* β-Si3N4 (P63/m), started as P63: PBE+D3 volume 10.5 Å³/atom; vs experimental value: volume 10.40 Å³/atom (295 K, diffraction)